Calculated properties

When InGa$_6$AlN$_8$ (Pm) (+1% biaxial strain in the (010) plane) is calculated with PBEsol, the longest distance from In to its first shell of neighbours is 2.146 Å and the strain normal to the (010) plane is -0.636 %.
We ran SevenNet-l3i5 (machine-learned potential) on Cu$_4$HfSnO$_8$ (P2/m) and found that its formation energy is -1.27 eV per atom.
When Ge$_7$Sn (P3m1) is calculated with MACE-MPA-0 (machine-learned potential), the bulk modulus is 67 GPa.
When MgSiN$_2$ (P3m1) is calculated with PBEsol, the shear modulus (Hill average) is 82.43 GPa, the Young's modulus (Hill average) is 210.8 GPa, the elastic constant C11 is 297.9 GPa, the elastic constant C12 is 110.7 GPa and the elastic constant C13 is 71.66 GPa. In experiments on MgSiN2 (Pna21), the shear modulus is 113 GPa (powder) and the Young's modulus is 281 GPa (ceramic).
We ran r2SCAN on ZrTi3O8 (P2/m) (-3% biaxial strain in the (010) plane) and found that its lowest optical phonon at the zone centre (negative if imaginary) is -110.7 cm⁻¹, its mean electronic relative permittivity is 6.444 and its long-wavelength refractive index (mean over directions) is 2.538.
When Ge3Hf2SnO9 (P3m1) is calculated with MACE-MPA-0 (machine-learned potential), the shear modulus (Hill average) is 43.18 GPa, the Young's modulus (Hill average) is 114.3 GPa, the elastic constant C11 is 215.7 GPa, the elastic constant C12 is 110.2 GPa, the elastic constant C13 is 63.87 GPa and the elastic constant C33 is 124.1 GPa.
We ran PET-OMat-S (machine-learned potential) on CuPt-type InGaAs$_2$ (+2.4% biaxial strain in the (0001) plane) and found that its volume is 27.8 Å³ per atom.
When Ba$_2$ZrTiO$_6$ (Fm$\bar{3}$m) (started as R3m) is calculated with HSEsol, the calculated band gap is 3.79 eV. Experiment gives Ba2ZrTiO6 (alloy, Pm-3m) a band gap of 3.3 eV (diffuse reflectance).
When Zr$_2$CSn MAX phase (P6$_3$/mmc) is calculated with PBE, the density is 7.152 g/cm³, the mean distance to the nearest neighbour is 2.515 Å, the lattice constant a is 3.378 Å, the lattice constant c is 14.72 Å and the mean distance from the Zr site to its 3 nearest neighbours is 2.315 Å. Experiment gives it a density of 7.2 g/cm³ (theoretical density from lattice parameters) and a = 3.358 Å (powder).
When TaNb$_2$W$_3$C$_5$ (Cm) (+2% biaxial strain in the (010) plane) is calculated with MS2, the density of states within about 0.4 eV of the Fermi level is 0.400 states/eV per atom.
When K$_2$CuLaCl$_6$ (Fm$\bar{3}$m) (at 2 GPa) is calculated with PBEsol, the lattice constant a is 10.20 Å, the density is 3.091 g/cm³, the mean distance to the nearest neighbour is 2.676 Å, the shortest distance from Cu to its first shell of neighbours is 2.407 Å, the longest distance from Cu to its first shell of neighbours is 2.407 Å and the change in volume is -5.164 %.
When HfZrO$_4$ (Pmmn) is calculated with SevenNet-l3i5+D3(BJ) (machine-learned potential), the bulk modulus is 177 GPa.
We ran LDA on Sb$_4$As$_3$I$_3$ (C2/m) (-1% biaxial strain in the (001) plane) and found that its density of states within about 0.2 eV of the Fermi level is 0.448 states/eV per atom, its energy relative to the unstrained cell is 1.116 meV/atom and its mean in-plane stress, positive in tension is -0.547 GPa.
We ran LDA on TiSi (Cmmm) (-0.8% uniaxial strain along [001]) and found that its lowest optical phonon at the zone centre (negative if imaginary) is 148.7 cm⁻¹.
When CrNbS$_4$ (Cmmm) (spins alternating (001) planes) is calculated with r2SCAN, the density of states within about 0.4 eV of the Fermi level is 0.358 states/eV per atom and the largest spin moment on one atom is 2.544 μB.
We ran MACE-MPA-0 (machine-learned potential) on Nb$_2$Ir$_3$Co$_3$ (P$\bar{4}$m2) (remark: without LO-TO splitting) and found that its highest zone-center phonon frequency is 219 cm⁻¹.
We ran GW (G0W0@PBE) on Tl$_3$VSe$_4$ (I$\bar{4}$3m) (-4.5% biaxial strain in the (001) plane) and found that its calculated smallest direct gap is 1.994 eV.
We ran LDA on TiVO$_4$ (I$\bar{4}$m2) (started as F222) (remark: doubtful: it includes the strain energy of another functional's geometry) and found that its energy relative to the Pmn21 structure is -89.92 meV/atom.
We ran revTPSS on WMoN$_2$ (P6$_3$/mmc) (remark: doubtful: it includes the strain energy of another functional's geometry) and found that its energy relative to the P3m1 order with 12% unlike pairs is 38.28 meV/atom.
We ran r2SCAN on Mo$_4$Cr$_4$CN$_7$ (P3m1) (-1% biaxial strain in the (0001) plane) (remark: doubtful) and found that its density of states within about 0.4 eV of the Fermi level is 0.537 states/eV per atom.
When In4SbAs2P (P-42m) is calculated with PBE+D3(BJ) (remark: doubtful: it includes the strain energy of another functional's geometry), the formation energy is -0.13 eV per atom.
When Ba2BiSbO6 (R-3) is calculated with r2SCAN, the volume is 15.7 Å³ per atom. In experiments on Ba2BiSbO6 (R-3), the volume is 15.66 Å³/atom (diffraction).
When CdHgS2 (P3m1) is calculated with PBE, the lowest optical phonon at the zone centre (negative if imaginary) is 32.05 cm⁻¹.
We ran PET-OMat-S (machine-learned potential) on PbSnSSe (Pmm2) (-0.75% biaxial strain in the (001) plane) and found that its volume is 28.0 Å³ per atom.